compound  space group  system  functional  remark  result  experimental value
rhombohedral bismuth selenide  -  -  PBE+D3(BJ)  -  volume 28.2 Å³/atom  volume 28.38 Å³/atom (diffraction)
TiTaC2(110) surface  #123  d_slab = 4.4 Å  DFT-LDA  doubtful: it includes the strain energy of another functional's geometry  surface energy 2.24 J/m2  -
TaWMo  Amm2  (010) surface, 6.8 Å film  DFT (PBEsol)  -  surface energy 3.33 J/m2  -
Ti2CuAl  Pmmm  neutral Al-on-Cu antisite, 32-atom cell, from the pure elements  DFT-LDA  doubtful: it includes the strain energy of another functional's geometry  defect formation energy -0.78 eV  -
ZrOsP  #157  sulfur on the phosphorus site (SP) (next to 6 Os and 3 Zr), site fraction 1/9  LAK  doubtful: the average over energy may be far from the value at the Fermi level itself, and can even change the other way  density of states within about 0.4 eV of the Fermi level 0.425 states/eV per atom  -
Hf2VRh(110) surface  #123  d_slab = 4.5 Å  r2SCAN meta-GGA  -  work function 3.89 eV  -
Hf2ZrTiO8  I-4  -  DFT (PBE)  -  lattice constant a 5.048 Å; lattice constant c 10.49 Å  -
TaWS4  Pmma  sheet, 4 layers  PBE+D3(BJ)  -  density of states within about 0.2 eV of the Fermi level 0.436 states/eV per atom  -